Simulation summary

Formula; Space group; System; Functional; Remark; Result; lab value
PNO; Cc; (001)-plane biaxial strain: +3%; hybrid DFT (HSE06); -; calculated band gap 6.61 eV; -
Ti3Co2Ir3; P-62m; -2.4% strain applied along the [0001] axis; DFT (r2SCAN); without LO-TO splitting; highest zone-center phonon 285 cm-1; -
MgYNO; Pmc21; -; hybrid DFT (HSE06); -; "calculated smallest direct gap 2.608 eV; shear modulus (Hill average) 46.49 GPa; Young's modulus (Hill average) 123.9 GPa; Poisson's ratio (Hill average) 0.333; longitudinal speed of sound in a polycrystal 6.685 km/s; transverse speed of sound in a polycrystal 3.347 km/s"; -
NbIr7; Fm-3m; -; DFT (PBEsol); -; resistivity at 300 K 9.9 μΩ cm; -
CaZnSn; C2/m; -; r2SCAN+SOC; -; density of states within about 0.2 eV of the Fermi level 0.318 states/eV per atom; -
HgTe; P42/mnm; -; DFT (PBEsol); without LO-TO splitting; highest zone-center phonon 139 cm-1; HgTe (zinc blende, F-43m): highest zone-centre phonon 116 cm⁻¹ (film, 1.5 K, resonant Raman scattering)
Nb2W3C2N3; P-6m2; -; MACE-MPA-0 (machine-learned potential); -; "elastic constant C44 76.32 GPa; Poisson's ratio (Hill average) 0.344; longitudinal speed of sound in a polycrystal 6.100 km/s; transverse speed of sound in a polycrystal 2.975 km/s; elastic Debye temperature 455.2 K"; -
La2GaFeO6; R-3; -; LDA (VWN); not the ground state; largest spin moment on one atom 3.888 μB; -
Pt4AlGa3; Im-3m; -; DFT (r2SCAN); -; "density 14.33 g/cm³; mean distance to the nearest neighbour 2.674 Å; lattice constant a 6.175 Å; mean distance from Al to its 8 nearest neighbours 2.674 Å; mean distance from Ga to its 8 nearest neighbours 2.674 Å"; -
TaCu3; P-6m2; -; rMS-RPBEl; doubtful: it includes the strain energy of another functional's geometry; formation energy 0.18 eV/atom; -
AgRh4Ti5; P4/mmm; -; DFT (r2SCAN); -; lowest optical phonon at the zone centre (negative if imaginary) 41.08 cm⁻¹; -
Bi2O2Te; I4/mmm; -; HSE03; -; volume 20.1 Å³/atom; -
ZrRuSi2; R-3m; -; DFT (PBEsol); -; elastic Debye temperature 455.4 K; -
Sn2GePb5; P3m1; -; PET-OMat-S (machine-learned potential); -; "shear modulus (Hill average) 10.70 GPa; Young's modulus (Hill average) 28.69 GPa; elastic constant C11 45.07 GPa; elastic constant C12 25.88 GPa; elastic constant C13 18.68 GPa; elastic constant C33 52.92 GPa"; -
Cs2CaH2F2; I4/mmm; -; optB88-vdW; -; "hole mass (harmonic mean over directions) 1.323 m_e; shear modulus (Hill average) 14.09 GPa; Young's modulus (Hill average) 36.02 GPa; elastic constant C11 67.37 GPa; elastic constant C12 16.52 GPa"; -
Hf3MoSi2; Cmmm; -; mBEEF; -; density of states within about 0.2 eV of the Fermi level 0.653 states/eV per atom; -
Sc3InN4; I4/mmm; +1% strain applied along the [001] axis; r2SCAN0; -; calculated band gap 2.56 eV; -
Li3Nb2BiO9; P-3m1; -; vdW-DF3-opt1; -; hole mass (harmonic mean over directions) 1.702 m_e; -
CdI2-type VI2; P-3m1; -3% strain applied along the [1-100] axis; rVV10; -; volume 31.9 Å³/atom; -
Hg2AgAlS4; I-42m; -; PET-OMAD-S (machine-learned potential); without LO-TO splitting; highest zone-center phonon 415 cm-1; -
BeCd3STe3; P3m1; -; TASK; -; calculated smallest direct gap 1.859 eV; -
CaCd3O4; Pm-3m; -; PET-MAD-S 1.6 (machine-learned potential); without LO-TO splitting; highest zone-center phonon 399 cm-1; -
Na2BeGeSe3S; P1; (001)-plane biaxial strain: -0.75%; DFT (PBEsol); -; "energy relative to the unstrained cell 0.587 meV/atom; mean in-plane stress, positive in tension -0.546 GPa"; -
TiAgCu2; Fm-3m; -; DFT (r2SCAN); -; "density of states within about 0.2 eV of the Fermi level 0.730 states/eV per atom; mean Fermi velocity 3.565 10⁵ m/s; Drude plasma energy (mean over directions) 4.321 eV; resistivity times mean free path, ρλ (mean over directions) 10.70 10⁻¹⁶ Ω m²"; -